Relaxed structures from a DFT study of Pb on Ge's site in GeSe2 (I-42d)

They can include metastable forms and reference structures, such as a clean host or a free molecule. Learned potentials proposed many of the starting structures, and made any amorphous part.

A periodic cell (Ge15PbSe32), relaxed in HSE06:
48
Lattice="-11.5864 0 0 0 -11.5864 0 -5.7932 -5.7932 9.6418" pbc="T T T"
Ge -5.796 -11.59 0.017
Se -4.38 -10.154 1.243
Se -7.213 -7.253 1.19
Se -1.386 -7.263 1.194
Se -10.2 -4.343 1.208
Se -4.375 -4.341 1.2
Se -7.212 -1.456 1.227
Se -9.992 -10.008 1.349
Se -1.578 -1.579 1.311
Ge -5.785 -8.67 2.424
Ge -11.653 -2.95 2.447
Ge -5.806 -2.92 2.429
Ge -11.505 -8.615 2.456
Se -10.19 -13.058 3.57
Se -12.975 -10.099 3.568
Se -4.311 -7.256 3.602
Se -7.278 -4.331 3.615
Se -4.382 -13.094 3.675
Se -7.227 -10.077 3.656
Se -10.101 -7.176 3.69
Se -13.062 -4.391 3.67
Ge -14.448 -8.708 4.775
Ge -8.731 -2.878 4.781
Ge -2.916 -2.94 4.85
Ge -8.678 -8.649 4.858
Se -13.063 -13.073 6.029
Se -7.298 -12.997 5.958
Se -4.293 -10.165 5.962
Se -10.121 -10.108 6.03
Se -12.989 -7.288 5.958
Se -10.191 -4.314 5.959
Se -7.279 -7.192 6.074
Se -4.299 -4.417 6.065
Ge -14.472 -11.593 7.209
Ge -8.705 -11.578 7.212
Ge -14.411 -5.873 7.2
Ge -8.76 -5.723 7.191
Se -7.377 -15.771 8.278
Se -15.786 -7.37 8.349
Se -13.027 -15.982 8.423
Se -15.929 -13.005 8.411
Se -10.128 -13.004 8.444
Se -13.034 -10.163 8.42
Se -7.24 -10.163 8.405
Se -10.115 -7.191 8.453
Pb -5.799 -17.344 9.632
Ge -11.59 -11.583 9.636
Ge -5.796 -11.585 9.616

A periodic cell (Ge15PbSe32, charge -1, net moment 1 μB), relaxed in HSE06:
48
Lattice="-11.5864 0 0 0 -11.5864 0 -5.7932 -5.7932 9.6418" pbc="T T T"
Ge -5.79 -11.59 0.046
Pb -11.594 -11.541 0.261
Se -9.808 -9.693 1.248
Se -7.215 -7.26 1.167
Se -1.362 -7.21 1.207
Se -10.209 -4.362 1.214
Se -4.355 -4.312 1.182
Se -7.218 -1.457 1.246
Se -4.37 -10.146 1.263
Se -1.756 -1.846 1.26
Ge -5.773 -8.647 2.428
Ge -11.387 -8.512 2.432
Ge -11.766 -3.043 2.434
Ge -5.802 -2.923 2.437
Se -10.268 -13.117 3.505
Se -12.874 -10.042 3.493
Se -4.252 -7.231 3.549
Se -7.303 -4.341 3.58
Se -7.171 -10.015 3.744
Se -4.405 -13.141 3.752
Se -10.103 -7.083 3.807
Se -13.05 -4.472 3.809
Ge -14.386 -8.694 4.72
Ge -8.764 -2.881 4.744
Ge -8.663 -8.586 4.904
Ge -14.505 -2.986 4.912
Se -7.321 -12.969 5.865
Se -4.243 -10.158 5.877
Se -13.041 -13.072 6.023
Se -10.122 -10.081 6.027
Se -12.968 -7.291 5.956
Se -10.19 -4.302 5.971
Se -7.261 -7.168 6.153
Se -4.312 -4.425 6.151
Ge -14.451 -11.571 7.173
Ge -8.707 -11.581 7.174
Ge -14.446 -5.946 7.249
Ge -8.709 -5.635 7.249
Se -7.357 -15.717 8.343
Se -7.219 -10.169 8.331
Se -13.029 -16.025 8.424
Se -15.923 -12.982 8.35
Se -10.108 -12.999 8.445
Se -13.032 -10.157 8.428
Se -15.786 -7.388 8.426
Se -10.096 -7.144 8.457
Ge -11.576 -11.576 9.638
Ge -5.786 -11.575 9.58

A periodic cell (Ge15PbSe32, charge -2), relaxed in HSE06:
48
Lattice="-11.5864 0 0 0 -11.5864 0 -5.7932 -5.7932 9.6418" pbc="T T T"
Ge -5.785 -0.005 0.008
Ge -5.779 -5.781 0.091
Pb -11.605 -11.541 0.592
Se -9.647 -9.493 1.146
Se -7.302 -7.333 1.107
Se -4.265 -4.228 1.127
Se -1.318 -7.21 1.207
Se -10.258 -4.359 1.22
Se -1.929 -2.061 1.152
Se -7.186 -1.456 1.239
Se -4.405 -10.138 1.255
Ge -5.843 -8.665 2.416
Ge -11.272 -8.477 2.39
Ge -11.888 -3.076 2.401
Ge -5.733 -2.896 2.422
Se -12.823 -10.016 3.419
Se -10.313 -13.154 3.452
Se -4.278 -7.239 3.482
Se -7.267 -4.335 3.51
Se -4.41 -13.119 3.814
Se -7.168 -10.039 3.8
Se -10.122 -7.064 3.893
Se -13.033 -4.495 3.907
Ge -14.369 -8.681 4.649
Ge -8.775 -2.903 4.68
Ge -8.661 -8.586 4.932
Ge -14.507 -2.989 4.946
Se -7.358 -12.972 5.805
Se -4.208 -10.146 5.828
Se -13.03 -13.069 6.039
Se -10.133 -10.074 6.05
Se -13.026 -7.279 5.95
Se -10.136 -4.331 5.972
Se -7.244 -7.192 6.186
Se -4.342 -4.39 6.194
Ge -8.737 -11.621 7.165
Ge -14.421 -11.533 7.169
Ge -14.515 -5.957 7.291
Ge -8.643 -5.617 7.293
Se -15.917 -12.956 8.294
Se -7.216 -10.202 8.263
Se -13.017 -16.036 8.371
Se -7.295 -15.757 8.433
Se -10.102 -7.143 8.407
Se -10.119 -13.003 8.475
Se -13.023 -10.154 8.466
Se -15.832 -7.336 8.533
Ge -5.785 -11.575 9.548

A periodic cell (Ge15PbSe32, charge +2), relaxed in DD-RSH-CAM:
48
Lattice="-11.5864 0 0 0 -11.5864 0 -5.7932 -5.7932 9.6418" pbc="T T T"
Ge -5.592 -11.279 0.019
Ge -5.748 -5.883 0.096
Ge -0.096 -5.815 0.093
Se -10.889 -10.835 1.11
Se -1.033 -0.862 1.122
Se -1.545 -7.365 1.155
Se -10.292 -4.268 1.229
Se -4.412 -4.246 1.187
Se -7.152 -7.31 1.347
Se -7.291 -0.975 1.266
Se -4.196 -10.12 1.478
Ge -11.835 -8.963 2.321
Ge -5.909 -2.924 2.393
Ge -11.595 -2.676 2.413
Ge -5.703 -8.674 2.612
Se -10.093 -7.648 3.193
Se -13.153 -4.112 3.443
Se -7.408 -4.299 3.524
Se -10.073 -12.92 3.596
Se -4.522 -13.08 3.698
Se -13.2 -10.177 3.791
Se -7.025 -10.221 3.834
Se -4.367 -7.166 3.837
Ge -8.803 -8.937 4.693
Ge -8.783 -14.443 4.812
Ge -3.001 -14.483 4.872
Ge -14.415 -8.552 4.968
Se -7.665 -7.059 5.646
Se -12.721 -7.114 5.769
Se -10.391 -4.255 5.771
Se -13.196 -12.967 6.021
Se -7.347 -13.053 6.058
Se -10.226 -10.154 6.099
Se -4.267 -9.843 6.345
Se -4.104 -4.515 6.304
Ge -8.998 -5.633 7.047
Ge -8.767 -11.605 7.259
Ge -13.878 -5.738 7.292
Ge -14.534 -11.537 7.367
Pb -5.873 -6.875 7.973
Se -7.289 -16.106 8.096
Se -12.731 -15.634 8.416
Se -10.111 -13.068 8.508
Se -15.986 -12.98 8.525
Se -12.947 -10.245 8.53
Se -7.336 -10.184 8.516
Se -10.217 -7.113 8.451
Se -14.532 -7.321 9.086

A periodic cell (Ge15PbSe32, charge +1, net moment 1 μB), relaxed in DD-RSH-CAM:
48
Lattice="-11.5864 0 0 0 -11.5864 0 -5.7932 -5.7932 9.6418" pbc="T T T"
Ge -5.661 -11.493 0.012
Ge -5.782 -5.785 0.114
Ge -11.638 -5.796 0.151
Se -10.874 -10.776 1.162
Se -1.542 -7.307 1.208
Se -10.232 -4.187 1.195
Se -7.107 -1.332 1.241
Se -1.008 -12.386 1.346
Se -4.261 -10.094 1.286
Se -7.197 -7.263 1.298
Se -4.335 -4.322 1.28
Ge -11.848 -8.933 2.37
Ge -5.763 -8.716 2.488
Ge -5.726 -2.834 2.461
Ge -11.498 -2.652 2.495
Se -10.138 -7.59 3.245
Se -13.055 -4.07 3.511
Se -9.954 -12.901 3.638
Se -7.205 -4.243 3.629
Se -4.348 -12.954 3.691
Se -7.14 -10.257 3.655
Se -4.404 -7.251 3.745
Se -13.212 -10.159 3.818
Ge -8.776 -8.903 4.65
Ge -8.663 -14.436 4.84
Ge -14.489 -14.373 4.892
Ge -14.496 -8.588 4.98
Se -7.601 -7.052 5.566
Se -12.869 -7.072 5.755
Se -10.302 -4.196 5.838
Se -13.086 -12.954 6.147
Se -10.18 -10.138 6.072
Se -4.193 -4.338 6.129
Se -7.283 -13.046 6.154
Se -4.342 -10.012 6.234
Ge -8.92 -5.644 7.029
Ge -14.157 -5.708 7.186
Ge -8.776 -11.611 7.269
Ge -14.5 -11.506 7.385
Se -7.138 -16.203 8.062
Pb -6.187 -7.235 8.174
Se -12.816 -15.812 8.428
Se -10.114 -7.168 8.384
Se -10.188 -13.014 8.5
Se -15.947 -12.949 8.573
Se -7.369 -10.216 8.598
Se -13.009 -10.129 8.581
Se -15.092 -7.211 8.714

A periodic cell (Ge15PbSe32), relaxed in DD-RSH-CAM with forces of up to 0.10 eV/Å left:
48
Lattice="-11.5864 0 0 0 -11.5864 0 -5.7932 -5.7932 9.6418" pbc="T T T"
Ge -5.793 -11.59 0.019
Se -4.384 -10.152 1.244
Se -1.383 -7.258 1.192
Se -7.204 -7.249 1.191
Se -10.203 -4.345 1.208
Se -4.389 -4.344 1.206
Se -7.211 -1.455 1.223
Se -10.003 -10.005 1.342
Se -1.576 -1.579 1.308
Ge -5.784 -8.669 2.427
Ge -11.655 -2.952 2.445
Ge -5.809 -2.915 2.431
Ge -11.51 -8.612 2.457
Se -10.192 -13.07 3.573
Se -12.973 -10.095 3.572
Se -4.309 -7.256 3.602
Se -7.275 -4.33 3.614
Se -4.379 -13.097 3.672
Se -7.219 -10.075 3.661
Se -10.099 -7.181 3.684
Se -13.064 -4.387 3.669
Ge -14.45 -8.708 4.775
Ge -8.728 -2.88 4.781
Ge -2.915 -2.938 4.848
Ge -8.676 -8.65 4.852
Se -13.066 -13.073 6.031
Se -7.309 -12.998 5.964
Se -4.285 -10.166 5.963
Se -10.116 -10.106 6.027
Se -12.996 -7.29 5.964
Se -10.186 -4.313 5.959
Se -7.289 -7.191 6.072
Se -4.296 -4.415 6.058
Ge -14.471 -11.595 7.212
Ge -8.706 -11.573 7.216
Ge -14.412 -5.867 7.198
Ge -8.76 -5.721 7.192
Se -7.377 -15.778 8.293
Se -15.781 -7.367 8.347
Se -13.026 -15.988 8.425
Se -15.928 -13.005 8.412
Se -10.127 -13.005 8.438
Se -13.034 -10.166 8.42
Se -7.238 -10.163 8.406
Se -10.116 -7.185 8.45
Pb -5.797 -17.353 9.633
Ge -11.588 -11.585 9.629
Ge -5.795 -11.585 9.613

A periodic cell (Ge15PbSe32, charge -1, net moment 1 μB), relaxed in DD-RSH-CAM:
48
Lattice="-11.5864 0 0 0 -11.5864 0 -5.7932 -5.7932 9.6418" pbc="T T T"
Ge -5.789 -11.589 0.038
Pb -11.595 -11.542 0.268
Se -9.811 -9.69 1.249
Se -7.206 -7.26 1.167
Se -1.353 -7.208 1.205
Se -10.22 -4.363 1.214
Se -4.367 -4.314 1.183
Se -7.206 -1.458 1.244
Se -4.382 -10.146 1.262
Se -1.754 -1.855 1.259
Ge -5.773 -8.645 2.434
Ge -11.386 -8.511 2.435
Ge -11.766 -3.043 2.439
Ge -5.803 -2.923 2.443
Se -10.269 -13.118 3.506
Se -12.872 -10.042 3.491
Se -4.25 -7.232 3.551
Se -7.304 -4.341 3.581
Se -7.172 -10.013 3.742
Se -4.405 -13.141 3.752
Se -10.103 -7.083 3.806
Se -13.049 -4.474 3.808
Ge -14.384 -8.694 4.715
Ge -8.765 -2.88 4.739
Ge -8.662 -8.585 4.898
Ge -14.504 -2.987 4.903
Se -7.332 -12.97 5.867
Se -4.232 -10.158 5.878
Se -13.053 -13.074 6.025
Se -10.11 -10.08 6.027
Se -12.977 -7.291 5.958
Se -10.181 -4.301 5.969
Se -4.302 -4.424 6.148
Se -7.272 -7.167 6.152
Ge -14.452 -11.571 7.179
Ge -8.704 -11.58 7.179
Ge -14.444 -5.943 7.253
Ge -8.712 -5.635 7.252
Se -7.354 -15.726 8.344
Se -15.923 -12.983 8.349
Se -7.219 -10.167 8.333
Se -13.03 -16.022 8.424
Se -10.108 -12.998 8.443
Se -13.031 -10.158 8.428
Se -15.788 -7.38 8.427
Se -10.094 -7.146 8.457
Ge -11.575 -11.577 9.633
Ge -5.786 -11.575 9.574

A periodic cell (Ge15PbSe32, charge -2), relaxed in DD-RSH-CAM:
48
Lattice="-11.5864 0 0 0 -11.5864 0 -5.7932 -5.7932 9.6418" pbc="T T T"
Ge -5.785 -11.592 0.015
Ge -5.779 -5.781 0.082
Pb -11.607 -11.54 0.597
Se -9.668 -9.492 1.137
Se -7.291 -7.317 1.114
Se -4.277 -4.243 1.129
Se -1.908 -2.065 1.145
Se -1.316 -7.204 1.208
Se -10.259 -4.366 1.224
Se -7.183 -1.457 1.242
Se -4.407 -10.139 1.26
Ge -5.835 -8.655 2.415
Ge -11.275 -8.475 2.389
Ge -11.883 -3.078 2.402
Ge -5.74 -2.905 2.421
Se -12.821 -10.013 3.426
Se -10.316 -13.156 3.459
Se -4.27 -7.243 3.492
Se -7.274 -4.329 3.52
Se -4.409 -13.133 3.804
Se -7.167 -10.025 3.791
Se -10.13 -7.068 3.897
Se -13.026 -4.494 3.912
Ge -14.361 -8.678 4.659
Ge -8.783 -2.905 4.689
Ge -8.658 -8.578 4.928
Ge -14.508 -2.996 4.941
Se -7.362 -12.975 5.802
Se -4.205 -10.142 5.825
Se -13.039 -13.068 6.031
Se -10.124 -10.075 6.038
Se -13.028 -7.279 5.97
Se -10.136 -4.332 5.985
Se -7.245 -7.189 6.187
Se -4.338 -4.394 6.191
Ge -8.733 -11.618 7.154
Ge -14.426 -11.534 7.159
Ge -14.522 -5.956 7.298
Ge -8.64 -5.617 7.296
Se -15.923 -12.948 8.283
Se -7.211 -10.211 8.256
Se -13.014 -16.045 8.374
Se -7.291 -15.758 8.427
Se -10.104 -7.135 8.411
Se -10.119 -12.99 8.468
Se -13.021 -10.165 8.458
Se -15.834 -7.338 8.535
Ge -5.783 -11.575 9.548

A periodic cell (Ge15PbSe32, charge -1, atomic moments summing to 0.7 μB), relaxed in r2SCAN+rVV10:
48
Lattice="-11.5864 0 0 0 -11.5864 0 -5.7932 -5.7932 9.6418" pbc="T T T"
Ge -5.782 -5.804 0.02
Ge -5.773 -11.591 0.068
Se -7.217 -7.278 1.193
Se -1.366 -7.285 1.2
Se -10.222 -4.343 1.205
Se -4.353 -4.332 1.202
Se -4.346 -10.163 1.312
Se -9.903 -9.978 1.271
Se -1.655 -1.595 1.257
Se -7.206 -1.45 1.294
Ge -11.416 -8.669 2.399
Ge -11.744 -2.924 2.392
Ge -5.787 -8.684 2.466
Ge -5.787 -2.926 2.473
Se -10.206 -13.052 3.483
Se -12.943 -10.136 3.5
Se -4.287 -7.253 3.606
Se -7.272 -4.364 3.627
Se -10.077 -7.168 3.683
Se -13.07 -4.423 3.676
Se -4.396 -13.121 3.781
Se -7.193 -10.077 3.768
Ge -14.38 -8.727 4.735
Ge -8.778 -2.881 4.731
Ge -8.673 -8.612 4.902
Ge -14.49 -2.991 4.91
Se -12.864 -7.293 5.838
Se -7.34 -12.969 5.888
Se -4.238 -10.208 5.905
Se -10.281 -4.317 5.855
Se -13.009 -13.118 6.068
Se -10.145 -10.073 6.064
Se -7.303 -7.12 6.136
Se -4.258 -4.505 6.146
Ge -14.441 -11.615 7.208
Ge -8.723 -11.581 7.208
Ge -14.305 -5.998 7.208
Ge -8.831 -5.617 7.204
Se -7.636 -15.599 8.338
Se -12.995 -16.011 8.434
Se -15.925 -13.035 8.389
Se -7.242 -10.163 8.393
Se -15.506 -7.576 8.378
Se -10.148 -7.184 8.432
Se -10.126 -13.037 8.459
Se -13.028 -10.168 8.454
Pb -5.774 -5.777 9.416
Ge -5.797 -11.602 9.599
